Simulation summary

formula	symmetry	case	functional	remark	result	lab value
NiTeO4	I41md	-	r²SCAN+U	-	mean atomic volume 10.9 Å³/atom	-
CoSi(100) slab	P2$_1$/c, no. 14	spin-unpolarized	r²SCAN	-	surface formation energy 2.07 J m-2	-
Cd3InCr8AsSe3S12	Pm	(001) surface	r²SCAN	-	surface formation energy 0.73 J m-2	-
Sr2Mn2NCl5	P-421m	-	r²SCAN+U+rVV10	-	density ρ 3.30 g/cm3; energy relative to competing phases 69 meV per atom	-
InMo$_2$Ti	I4/mmm, no. 139	-	r²SCAN	the magnetic order is undecided	total magnetic moment per atom 0.12 μB/atom	-
CuTiS2	P-3	-	r²SCAN+rVV10	-	mean atomic volume 16.6 Å³/atom	-
ZrHPO$_4$F$_2$	P$\bar{1}$, no. 2	-	r²SCAN+rVV10	-	density ρ 3.58 g/cm3; energy relative to competing phases 45 meV per atom; cohesive energy per atom 5.66 eV per atom	-
MnCrSiO4	P21/c	-	r²SCAN+U	-	calculated lowest direct bandgap 2.07 eV	-
Cu2AgIn3	P6/mmm	-	r²SCAN	-	mean atomic volume 20.0 Å³/atom	-
Be$_3$N$_2$	Pnma, no. 62	-	r²SCAN	-	mean atomic volume 7.2 Å³/atom	Be3N2 (Ia-3): volume = 6.75 Å³/atom (diffraction)
Al2Nb8V5Te24	R-3m	-	r²SCAN+rVV10	-	density ρ 6.59 g/cm3; cohesive energy per atom 4.28 eV per atom; density of states at the Fermi level 0.40 per eV per atom	-
CrB2C2	Pnnm	-	r²SCAN	-	shear modulus of elasticity 159.8 GPa; elastic modulus 379 GPa	-
HfHO	P4/nmm, no. 129	-	r²SCAN+rVV10	-	shear modulus of elasticity 96 GPa; elastic modulus 246 GPa	-
MgFeAg2	Pmma	-	r²SCAN	the magnetic order is undecided	total magnetic moment per atom 0.71 μB/atom	-
Ba2CaRuSb3	P1	-	r²SCAN	-	formation energy from the elements -0.95 eV per atom	-
Ni$_9$CoY$_2$	Imm2, no. 44	-	r²SCAN	-	calculated energy gap 0.00 eV	-
GaCo$_6$Ti	Fm$\bar{3}$m, no. 225	-	GGA-PBEsol	-	mean atomic volume 11.1 Å³/atom	-
TaV2C2	C2/m	-	r²SCAN	-	mean atomic volume 11.1 Å³/atom	-
Cd$_2$BiCl$_7$	P2$_1$, no. 4	-	HSE06+D3	-	total magnetic moment per atom 0.00 μB/atom	-
AlFeCu$_2$Te$_4$	P$\bar{4}$m2, no. 115	-	HSE	-	calculated lowest direct bandgap 1.06 eV; calculated band-gap energy (incl. SOC) 0.97 eV	-
Al$_2$NiGeO$_6$(10$\bar{1}$4) slab	R3, no. 146	-	r²SCAN	may be polar	surface formation energy 1.90 J m-2	-
Ti2InN	P63/mmc	-	HSE	-	mean atomic volume 14.1 Å³/atom	-
CuNi$_4$Co$_3$(0001) slab	R$\bar{3}$m, no. 166	-	r²SCAN	-	surface formation energy 1.82 J m-2	-
MoTi$_4$N$_4$	I4/m, no. 87	-	r²SCAN	-	calculated energy gap 0.00 eV	-